Calculated properties

According to DFT-r2SCAN, Ti3Pt2NiSi3 (P3m1) has a formation energy of -0.96 eV/atom.

According to PBEsol+D3, K2HgTe2 (#12) (remark: doubtful: it includes the strain energy of another functional's geometry) has a formation energy of -0.65 eV/atom.

At the DFT-PBEsol level, Ti3Sb (Pm-3m) shows a formation energy of -0.40 eV/atom.

According to PET-MAD-S 1.6 (machine-learned potential), LaAu2GaSi (P4/nmm) has a formation energy of -0.75 eV/atom.

According to DFT-HSE06, Mg2CdSc6In3 (#12) has a formation energy of -0.38 eV/atom.

At the DFT-r2SCAN level, Sc5ZrRu6 (#71) shows a formation energy of -0.63 eV/atom.

According to DFT (LDA), diindium pentatelluride (In2Te5) (#36) (remark: doubtful: it includes the strain energy of another functional's geometry) has a formation energy of -0.16 eV/atom. Measurements on In2Te5 (phase not stated) find a formation enthalpy of -175.3 kJ/mol (298.15 K).

According to optB88-vdW, magnesium orthogermanate (Mg2GeO4) (#148) (remark: doubtful: it includes the strain energy of another functional's geometry) has a formation energy of -2.59 eV/atom.

According to DFT-r2SCAN, Zr6CO2 (P-31m) has a formation energy of -1.54 eV/atom.

At the GAM level, Sr2AgCuBiAs (#8) (remark: doubtful: it includes the strain energy of another functional's geometry) shows a formation energy of -0.27 eV/atom.

According to vdW-DF, ZrPdSn (#194) (remark: doubtful: it includes the strain energy of another functional's geometry) has a formation energy of -0.52 eV/atom.

At the DFT-HSE06 level, SrPdZn (Pnma) shows a formation energy of -0.62 eV/atom.

At the BEEF-vdW level, ordered Ag2Te0.5Se1.5S (#8) (remark: doubtful: it includes the strain energy of another functional's geometry) shows a formation energy of 0.00 eV/atom.

At the r2SCAN+D3(BJ) level, SeS7 (#1) shows a formation energy of -0.06 eV/atom.

At the r2SCAN+rVV10 level, CoIrCu4In6 (#12) shows a formation energy of 0.06 eV/atom.

At the revTPSS level, Sc6ZnSb2 (#189) shows a formation energy of -0.63 eV/atom.

At the DFT-HSE06 level, Pt2Al (#62) (remark: doubtful: it includes the strain energy of another functional's geometry) shows a formation energy of -1.04 eV/atom. When Pt2Al (Pmma) is measured, the formation enthalpy is -264 kJ/mol (quoted from the de Boer 1988 and Pretorius 1991 compilations).

At the DFT-r2SCAN level, Co4PtNi (#25) shows a formation energy of -0.04 eV/atom.

According to OFR2, Sc4IrRh3Pt4Zn4 (P-43m) (remark: doubtful: it includes the strain energy of another functional's geometry) has a formation energy of -0.84 eV/atom.

At the SevenNet-l3i5 (machine-learned potential) level, ordered BaTa2.5Nb1.5O6 (#69) shows a formation energy of -2.40 eV/atom.

At the DFT-r2SCAN level, ordered In0.8Ga0.2As (#87) shows a formation energy of -0.12 eV/atom.

At the r2SCAN+D3(BJ) level, a sheet of 3R-WS2 (R3m) (1 layer) shows a formation energy of -0.90 eV/atom.

At the SevenNet-l3i5 (machine-learned potential) level, ordered Cd0.5Hg0.5BeTe2 (#82) shows a formation energy of -0.33 eV/atom.

According to DFT-r2SCAN, MgIn7La4Pt2Li2 (P1) has a formation energy of -0.65 eV/atom.